We ran EAM (force field) on AgCuAl₂ in P6̄m2 (biaxial ε_∥ = +3%, (101̄0) plane) and found that its volume is 16.1 Å³ per atom. When W₃CrFe₈ in P3m1 is calculated with SevenNet-0 (machine-learned potential), the volume is 12.0 Å³ per atom. We ran PBEsol on Sr2RuSnO6 in P4/mmm (remark: doubtful) and found that its volume is 12.6 Å³ per atom. When ruthenium diselenide in P4₂/mnm is calculated with PET-MAD-S 1.6 (machine-learned potential), the volume is 20.3 Å³ per atom. Experiment gives RuSe2 (Pa-3) a volume of 17.41 Å³/atom (diffraction). When Si₂CGe in R3m (biaxial ε_∥ = +0.5%, (0001) plane) is calculated with PBE, the volume is 15.5 Å³ per atom. When AuSn2 in Pbca (+1.5% biaxial strain in the (001) plane) is calculated with PBE, the volume is 25.9 Å³ per atom. In experiments on unstrained AuSn2 (Pbca), the volume is 23.88 Å³/atom (diffraction). We ran MACE-MPA-0 (machine-learned potential) on HfTi₂SiO₈ in Pmm2 and found that its volume is 11.7 Å³ per atom. We ran PBE+D3(BJ) on CsCl-type CsF in Pm-3m and found that its volume is 24.5 Å³ per atom. Experimentally, CsF (Fm-3m) has a volume of 27.11 Å³/atom (diffraction).